Hf2Ti3N4 [P-3m1]
functional: SevenNet-0 (machine-learned potential)
remark: without LO-TO splitting
maximum zone-center phonon frequency (no LO-TO splitting): 515 cm-1

CaYSbS [R3m]
functional: PET-OMat-S (machine-learned potential)
remark: without LO-TO splitting
maximum zone-center phonon frequency (no LO-TO splitting): 201 cm-1

Pt3Rh [Pm-3m]
functional: PET-OMat-S (machine-learned potential)
remark: without LO-TO splitting
maximum zone-center phonon frequency (no LO-TO splitting): 194 cm-1

CdHg₄La [P4/mmm], same cell size and shape as Mg₄LaCd
functional: PET-OMAD-S (machine-learned potential)
remark: without LO-TO splitting
maximum zone-center phonon frequency (no LO-TO splitting): 104 cm-1

wurtzite CdS [P63mc], +2% uniaxial strain along [0001], other dimensions held
functional: r2SCAN
remark: without LO-TO splitting
maximum zone-center phonon frequency (no LO-TO splitting): 286 cm-1
measured: CdS (F-43m): highest zone-centre phonon = 246 cm⁻¹ (film, 4.1 nm, 100 K, in situ resonant Raman)

Pt₃Ru [Pmmm]
functional: PET-OMAD-S (machine-learned potential)
remark: without LO-TO splitting
maximum zone-center phonon frequency (no LO-TO splitting): 200 cm-1

SSe₄Sr₅ [I4/mmm], at p = 4 GPa
functional: r2SCAN
remark: without LO-TO splitting
maximum zone-center phonon frequency (no LO-TO splitting): 253 cm-1

CdCoNiPb [F-43m], on the lattice of CdRhNiPb
functional: HSE06
remark: without LO-TO splitting
maximum zone-center phonon frequency (no LO-TO splitting): 165 cm-1

1T-SnSe2 [P-3m1]
functional: LDA
remark: without LO-TO splitting
maximum zone-center phonon frequency (no LO-TO splitting): 245 cm-1

AsPdY [P-6m2]
functional: PET-OMat-S (machine-learned potential)
remark: without LO-TO splitting
maximum zone-center phonon frequency (no LO-TO splitting): 231 cm-1

AuNiYZn [R3m]
functional: PBEsol
remark: without LO-TO splitting
maximum zone-center phonon frequency (no LO-TO splitting): 221 cm-1

AuGaTe2 [P1], -0.5% biaxial strain in the (001) plane
functional: r2SCAN+D3(BJ)
remark: without LO-TO splitting
maximum zone-center phonon frequency (no LO-TO splitting): 243 cm-1

BiLiSSe [R3m]
functional: PET-OMAD-S (machine-learned potential)
remark: without LO-TO splitting
maximum zone-center phonon frequency (no LO-TO splitting): 252 cm-1

Co₂Ga₃ [P-3m1]
functional: HISS
remark: without LO-TO splitting
maximum zone-center phonon frequency (no LO-TO splitting): 293 cm-1

CrGe4 [Im-3m]
functional: GAM
remark: without LO-TO splitting
maximum zone-center phonon frequency (no LO-TO splitting): 310 cm-1

SrGeAs2O8 [C2/m], on the lattice of SrGeP2O8
functional: PBEsol
remark: without LO-TO splitting
maximum zone-center phonon frequency (no LO-TO splitting): 932 cm-1

MoS₃SnTe [P3m1]
functional: r2SCAN+D3(BJ)
remark: without LO-TO splitting
maximum zone-center phonon frequency (no LO-TO splitting): 441 cm-1

bismuth niobate [P2/c]
functional: HSE12s+SOC
remark: without LO-TO splitting
maximum zone-center phonon frequency (no LO-TO splitting): 774 cm-1
measured: BiNbO4 (Pnna): highest zone-centre phonon = 894 cm⁻¹ (powder, Raman scattering at room temperature)

AgNa₂O₄P [I-42m]
functional: PBEsol
remark: without LO-TO splitting
maximum zone-center phonon frequency (no LO-TO splitting): 972 cm-1

zinc aluminate spinel [Fd-3m]
functional: PBEsol
remark: without LO-TO splitting
maximum zone-center phonon frequency (no LO-TO splitting): 751 cm-1
measured: highest zone-centre phonon = 758 cm⁻¹ (single crystal, Raman)

Ga₃N₅Sc₂ [Imm2]
functional: PET-MAD-S 1.6 (machine-learned potential)
remark: without LO-TO splitting
maximum zone-center phonon frequency (no LO-TO splitting): 688 cm-1

Se₃TeZr₂ [P3m1]
functional: rev-vdW-DF2
remark: without LO-TO splitting
maximum zone-center phonon frequency (no LO-TO splitting): 250 cm-1

TaW₃ [P2/m]
functional: EAM (force field)
remark: without LO-TO splitting
maximum zone-center phonon frequency (no LO-TO splitting): 219 cm-1

PtS₈SnV₂ [P3m1]
functional: r2SCAN+rVV10
remark: without LO-TO splitting
maximum zone-center phonon frequency (no LO-TO splitting): 393 cm-1